{"formula": "Y3MnNi8", "sg": "R3m", "xc": "r²SCAN", "rigidity modulus [GPa]": 53, "modulus of elasticity [GPa]": 140}
{"formula": "Mg4ZnTe5", "sg": "R3m", "xc": "r²SCAN+rVV10", "highest principal lattice thermal conductivity (LTC) at 300 K from an r2SCAN phonon BTE calculation [W m-1 K-1]": 9.09}
{"formula": "langasite-type Sr3Ga3TaSi2O14", "expt.": "volume = 13.15 Å³/atom (diffraction)", "xc": "HSE06", "atomic volume [Å^3/atom]": 13}
{"formula": "Ba2Mo3O10", "sg": "C2/m", "xc": "r²SCANh", "net magnetic moment μ [μ_B/atom]": 0.0}
{"formula": "MgZn3Te4", "sg": "I-42m", "xc": "strained cells' levels (r²SCAN, without spin-orbit coupling)", "hole deformation potential [eV]": 1.4}
{"formula": "La3Si6N11", "sg": "P4bm", "xc": "HSE06", "static relative permittivity": 13}
{"formula": "W3TeO12", "sg": "P1", "xc": "HSE06", "calculated band gap [eV]": 3.3}
{"formula": "Li2Sm2Si3", "sg": "Cmcm", "xc": "r²SCAN", "mass density [g cm⁻³]": 4.92, "formation energy with respect to competing phases [meV atom⁻¹]": -15, "density of states at the Fermi energy [per eV per atom]": 0.15}